Simulation summary

| compound | space group | system | lab value | theory | computed energy band gap [eV] |
|---|---|---|---|---|---|
| KLaTi$_{2}$O$_{6}$ | Amm2 | - | - | optB88-vdW | 1.92 |
| SrAl$_{2}$ZrO$_{6}$ | P4/mmm | - | - | HSE06@PBE | 3.66 |
| Hg2STe | P4/mmm | - | - | HSE | 0.00 |
| cubic silicon nitride | - | at 1.5 GPa | Si3N4 (cubic spinel, Fd-3m) at ambient pressure: band gap 4.8 eV (powder, soft X-ray absorption and emission spectroscopy) | r²SCAN | 3.95 |
| Bi$_{2}$Sb$_{4}$Te$_{9}$ | - | two-dimensional crystal | - | RPBE | 0.85 |
| NaLi7O4 | Cm | +1% biaxial strain in the (010) plane, other dimensions held | - | GGA-PBEsol | 4.16 |
| Al$_{2}$ScIn$_{3}$N$_{6}$ | C2 | - | - | GGA-PBEsol | 1.68 |
| NbSn3S8 | P-6m2 | on the lattice of NbMo3S8 | - | PBE+D3(BJ) | 0.00 |
| Al2PSb | R3m | Pm order with 50% unlike pairs | - | HSE06@PBE | 1.03 |
| In$_{3}$Ga$_{5}$Se$_{6}$S$_{2}$ | P3m1 | +2% biaxial strain in the (0001) plane, other dimensions held | - | r2SCAN+D4 | 0.88 |
| Sn$_{4}$Se$_{3}$S | Pm$\bar{3}$m | +3.6% biaxial strain in the (111) plane, other dimensions held | unstrained Sn4Se3S (alloy, Pnma): band gap 0.94 eV (300 K) | GGA-PBEsol | 0.00 |
| In4Se3S | R3m | at 4 GPa | - | LDA | 0.31 |